Computed values

HSE06 run on ilmenite-type ZnSnO3 [R-3] finished: calculated lowest direct bandgap = 3.44 eV; vs experiment: optical gap = 3.7 eV (at an unstated temperature, by optical absorption)
r²SCAN run on SnGe2O6 [P42/mnm] finished: elastic shear modulus = 126 GPa, Young's modulus E = 320 GPa
r²SCAN+U run on scheelite-type barium tungsten oxide [I41/a] finished: average volume per atom = 16.8 Å3/atom
r²SCAN+rVV10 run on stannous telluride [Pnma] finished: ΔEf = -0.28 eV/atom; vs experiment: SnTe (Fm-3m): formation enthalpy = -60.67 kJ/mol, or -0.3144 eV/atom
r²SCAN+rVV10 run on Ba(H2Se)(SeH)2 [Pmc21] finished: density = 3.87 g/cm^3, ΔE vs. competing phases = 8 meV/atom, cohesive energy = 3.09 eV/atom
r²SCAN run on IrGe2 [Fm-3m] finished: net spin moment = 0.00 μ_B/atom
HSE06 run on ordered Ba0.8Sr0.2O [I4/m] finished: calculated lowest direct bandgap = 3.49 eV
r²SCAN run on scheelite-type YVO4 [I41/a] finished: density = 4.78 g/cm^3, ΔE vs. competing phases = 24 meV/atom, cohesive energy = 6.63 eV/atom; vs experiment: YVO4 (I41/amd): density = 4.23 g/cm³ (single crystal, 300 K)
r²SCAN run on RbOF [I4mm] finished: average volume per atom = 19.2 Å3/atom
r²SCAN+rVV10 run on ordered Cd0.5Zn0.5Te0.75Se0.25 [C2] finished: bulk elastic modulus = 50 GPa
PBEsol+DMFT at 600 K with a fixed double counting, paramagnetic run on Gd2Ni2Al [Immm] finished: DMFT gap in the paramagnetic phase = 0.0 eV, DMFT mass renormalization = 1.13, electronic specific heat coefficient γ per formula unit from dynamical mean-field theory = 8.7 mJ/(mol K²), maximum instantaneous local moment along a single axis (DMFT) = 1.01 μ_B, largest persistent on-site moment along one axis in the paramagnetic DMFT solution = 0.03 μ_B
r²SCAN run on Sc2O3 [R-3c] finished: calculated lowest direct bandgap = 4.86 eV; vs experiment: Sc2O3 (Ia-3): band gap = 5.7 eV